Simulation summary

1. La4Mg3Zn (space group Im-3m), neutral La vacancy, 32-atom cell: DFT-r2SCAN N(E) within ~0.4 eV of EF 0.988 states/eV per atom
2. hafnium indium carbide MAX phase, neutral hafnium antisite on the indium site (HfIn), 32-atom cell: DFT-PBE N(E) within ~0.4 eV of EF 0.415 states/eV per atom
3. TaWMo2S8 (space group Pmm2): PBE+D3(BJ) N(E) within ~0.4 eV of EF 0.228 states/eV per atom
4. ZrGa3 (space group C2/m), neutral Zr vacancy, 32-atom cell: DFT-PBE N(E) within ~0.4 eV of EF 0.314 states/eV per atom
5. Hf3CN2 (space group C2/m), neutral carbon vacancy (VC), 30-atom cell: DFT-PBEsol N(E) within ~0.4 eV of EF 0.268 states/eV per atom
6. Ni2Pd2RuPtSi3 (space group Amm2): RPBE N(E) within ~0.4 eV of EF 0.460 states/eV per atom
7. ordered Ga0.125Al0.875 (space group Cmmm), gallium-site tin (SnGa), 1 in 4: DFT-PBE N(E) within ~0.4 eV of EF 0.387 states/eV per atom
8. Al2AgCo (space group P4/mmm), neutral cobalt antisite on the silver site (CoAg), 32-atom cell: DFT-PBEsol N(E) within ~0.4 eV of EF 0.422 states/eV per atom, DOS spin polarization near EF 3.74 %, M_tot per cell 4.494 Bohr magnetons, largest single-site spin moment (m_max) 0.716 Bohr magnetons
9. NbTa2C2Si (space group I4mm): DFT-r2SCAN N(E) within ~0.4 eV of EF 0.284 states/eV per atom
10. molybdenum monoboride (space group I41/amd), (110) surface plane, 6.5 Å film: DFT-r2SCAN N(E) within ~0.4 eV of EF 0.449 states/eV per atom
11. fcc lanthanum metal (space group Fm-3m): WC N(E) within ~0.4 eV of EF 1.679 states/eV per atom
12. copper(II) oxide, copper-site bismuth (BiCu) in a sheet, 25% Bi: PW91 N(E) within ~0.4 eV of EF 0.371 states/eV per atom
13. NiCaGeH (space group P4/nmm): DFT-PBEsol N(E) within ~0.4 eV of EF 0.372 states/eV per atom
14. ordered Hf0.4Zr0.4Ti0.2N (space group R-3m): DFT-PBEsol N(E) within ~0.4 eV of EF 0.340 states/eV per atom
15. Nb3HfC2N2 (space group P-6m2), nitrogen-site sulfur (SN), 1 in 8: DFT-r2SCAN N(E) within ~0.4 eV of EF 0.362 states/eV per atom
16. Sr3Nb2TiO9 (space group P-3m1): DFT-PBEsol N(E) within ~0.4 eV of EF 0.217 states/eV per atom
17. MoNbSe4 (space group Pmma): DFT-r2SCAN (remark: doubtful) N(E) within ~0.4 eV of EF 0.489 states/eV per atom
18. IrLaSi3 (space group I4mm), silicon-site arsenic (AsSi) (5-fold site), 1 in 15: DFT-PBEsol N(E) within ~0.4 eV of EF 0.321 states/eV per atom
19. Co3Mn (space group R-3m): DFT-PBE N(E) within ~0.4 eV of EF 1.257 states/eV per atom, DOS spin polarization near EF -32.85 %, largest single-site spin moment (m_max) 2.636 Bohr magnetons [experiment: Co0.75Mn0.25 (alloy, Fm-3m): ordered moment 0.6 μB (for Co, average moment)]
20. CSi3 (space group P3m1): SCAN (remark: doubtful) N(E) within ~0.4 eV of EF 0.122 states/eV per atom
21. Pt5Ni3GeSi3 (space group Pm): DFT-PBEsol N(E) within ~0.4 eV of EF 0.293 states/eV per atom
22. PbSnAg5O6 (space group P312), neutral lead self-interstitial (Pb(i)), 26-atom cell: DFT (LDA) N(E) within ~0.4 eV of EF 0.129 states/eV per atom
23. Cr3Ir (space group Pm-3n): DFT-PBEsol (remark: doubtful) N(E) within ~0.4 eV of EF 1.440 states/eV per atom
24. C49 hafnium disilicide, neutral carbon in an interstitial position (C(i)), 30-atom cell: DFT-PBE N(E) within ~0.4 eV of EF 0.278 states/eV per atom